With DFT (LDA), we obtain for a hafnium atom occupying a tantalum lattice site (HfTa) (site 1 of 2) in 1T'-tantalum(IV) telluride (1 in every 9 substituted) a near-Fermi-level density of states (DOS, window half-width ≈ 0.4 eV) of 0.439 states/eV per atom.
With DFT-HSE06, we obtain for a (11-20)-oriented NiSnSb2 surface (P3m1, No. 156) (4.1 Å thick film) (remark: doubtful: it includes the strain energy of another functional's geometry) a surface energy per unit area of 0.35 J m-2.
Calculations on V substituting for W in WP2 (C2/m) (1 in 12) with BEEF-vdW (remark: doubtful: it includes the strain energy of another functional's geometry) yield a substitution energy of -0.84 eV.
With DFT-HSE06, we obtain for a (10-10)-oriented Ti2CoGa3 surface (P63/mmc, No. 194) (8.7 Å thick film) a work function of 3.95 eV.
Calculations on a (110)-oriented Zr4NiZn3 surface (P4/mmm, No. 123) (11.5 Å thick film) with DFT (LDA) yield a near-Fermi-level density of states (DOS, window half-width ≈ 0.2 eV) of 1.082 states/eV per atom.
Calculations on a (110)-oriented Hf2Zr2N3 surface (C2/m, No. 12) (9.2 Å thick film) with r²SCAN+D3(BJ)-ATM yield a surface energy per unit area of 2.66 J m-2.
With DFT-r2SCAN, we obtain for a titanium atom occupying a tantalum lattice site (TiTa) in TaNbCAs (P63mc, No. 186) (1 in every 8 substituted) a near-Fermi-level density of states (DOS, window half-width ≈ 0.4 eV) of 0.311 states/eV per atom.
Calculations on Fe2Co5NiPd4 (Cm, No. 8) with DFT-PBEsol yield a density of 10.16 g/cm³, a ⟨dNN⟩ of 2.499 angstrom, an a of 11.01 angstrom, a cell parameter along the b axis of 3.587 angstrom, a lattice parameter c of 8.200 angstrom and a lattice angle β of the conventional cell of 116.0 °.
With HSE12s, we obtain for a phosphorus atom occupying a sulfur lattice site (PS) (site 4 of 8) in Ta2WSnS8 (P1, No. 1) (1 in every 16 substituted) a near-Fermi-level density of states (DOS, window half-width ≈ 0.4 eV) of 0.229 states/eV per atom.
Calculations on a (110)-oriented SrCaPdGa surface (Amm2, No. 38) (10.7 Å thick film) with DFT-PBEsol yield a work function of 3.10 eV.
Calculations on a (10-10)-oriented CrRu2 surface (P63/mmc, No. 194) (14.2 Å thick film) with MVS (remark: doubtful) yield a work function of 4.13 eV.
Calculations on a (110)-oriented Pt3Ni7 surface (Pmm2, No. 25) (4.2 Å thick film) with PBEsol+DMFT yield a largest screened d-shell local moment in the paramagnetic phase of 0.695 μB, a maximum short-time (τ = 0) d-shell moment of 1.081 μB and a QP mass enhancement of 3.054.
With DD-RSH-CAM, we obtain for a neutral Cl vacancy in AcOCl (P4/nmm) (24-atom cell) a computed widest band gap in the vicinity of the Fermi level of 4.282 eV, a computed occupied-unoccupied gap of 1.684 eV, a total spin magnetic moment of the cell of 1 μB and a largest single-site spin moment (m_max) of 0.024 μB.
Calculations on Te substituting for Br (next to 2 K, 3 Rb and 1 Tl) in Rb2KTlBr4 (P2/m) (1 in 16) with DFT-PBEsol yield a substitution energy of 3.05 eV.
Calculations on strontium selenite (Pnma, No. 62) with DFT-r2SCAN yield an atomic volume of 15.3 Å³/atom. Experimentally, SrSeO3 (P21/m) has a volume of 15.29 Å³/atom (295 K, diffraction).
Calculations on a (100)-oriented LiBaGaP2 surface (C2/m, No. 12) (5.4 Å thick film) with DFT-HSE06 yield a computed band gap of 1.52 eV.
With DFT-HSE06, we obtain for a (110)-oriented AgInBi surface (F-43m, No. 216) (7.2 Å thick film) a computed band gap of 0.00 eV.
Calculations on ScZrCu4Ga2 (P-6m2, No. 187) with BEEF-vdW yield a near-Fermi-level density of states (DOS, window half-width ≈ 0.2 eV) of 0.438 states/eV per atom.
With SevenNet-0 (machine-learned potential), we obtain for Co2NiCu (P3m1, No. 156) a single-crystal elastic constant C44 of 37.26 GPa, a Hill-averaged Poisson ratio of 0.332, a polycrystalline longitudinal sound velocity of 5.034 km s⁻¹, a transverse elastic wave velocity in the polycrystal of 2.523 km s⁻¹ and a Debye temperature ΘD from the average sound velocity of 376.2 K.
Calculations on a manganese atom occupying a titanium lattice site (MnTi) in h-TiAl2 (1 in every 12 substituted) with DFT-r2SCAN yield a substitution energy of 0.95 eV.
Calculations on Y2Ir3PdGa4 (C222) with DFT-r2SCAN yield a near-Fermi-level density of states (DOS, window half-width ≈ 0.4 eV) of 0.513 states/eV per atom.
Calculations on a neutral copper-on-carbon antisite defect (CuC) (site 1 of 3) in CuN3C3H4Cl (P-1, No. 2) (simulation box of 24 atoms) with rVV10 yield a total spin magnetic moment of the cell of 1 μB and a largest single-site spin moment (m_max) of 0.178 μB.
With DFT-PBEsol, we obtain for Cd substituting for Na in Na2Ba2UO2S4 (P-1) (25% Cd) a total spin magnetic moment of the cell of 1 μB and a largest single-site spin moment (m_max) of 0.483 μB.
Calculations on BaSrLa2Cu2S6 (Amm2) with DFT-HSE06 yield an optical absorption threshold at 10 per micron of 3.804 eV, a reflectance at 589 nm of 18.75 %, a 589 nm refractive index of 2.527, an extinction coefficient κ (λ = 589 nm) of 0.000, a 193 nm refractive index of 2.620 and an extinction coefficient κ (λ = 193 nm) of 1.131.
Calculations on a neutral Yb vacancy in YbP (Fm-3m) (32-atom cell) with DFT-PBEsol yield a near-Fermi-level density of states (DOS, window half-width ≈ 0.4 eV) of 4.478 states/eV per atom.
Calculations on a neutral Si vacancy (site 1 of 2) in TaSi3C4 (Amm2) (32-atom cell) with vdW-DF-cx yield a near-Fermi-level density of states (DOS, window half-width ≈ 0.4 eV) of 0.104 states/eV per atom.
Calculations on Ga3PAs2 (C2, No. 5) with DFT-r2SCAN yield an atomic volume of 21.9 Å³/atom.
With r²SCAN+D3(BJ)-ATM, we obtain for a vanadium atom occupying a magnesium lattice site in karrooite (magnesium dititanate) (1 in every 6 substituted) (remark: doubtful: differences from other cells or methods may come from unequal k-meshes, smearings or other settings) a largest single-site spin moment (m_max) of 1.575 μB.
Calculations on a slab model of the (001) surface of Mo2Pd3 (around 10 Å thick, {100} surface in the parent cubic setting, substitutional Ag on the outermost Pd sites) with DFT-r2SCAN yield a near-Fermi-level density of states (DOS, window half-width ≈ 0.2 eV) of 0.965 states/eV per atom.
Calculations on a sheet of Nb4GeSe8 (C2/m) (1 layer) with rVV10 yield a formation energy of -0.68 eV atom⁻¹.
Calculations on Mg3Y3IrPt2 (P31m, No. 157) with v2-sregTM yield a near-Fermi-level density of states (DOS, window half-width ≈ 0.4 eV) of 0.672 states/eV per atom.
With HISS, we obtain for a (001)-oriented In2HfCl2Br4 surface (C2/m, No. 12) (11.9 Å thick film) a computed band gap of 4.11 eV.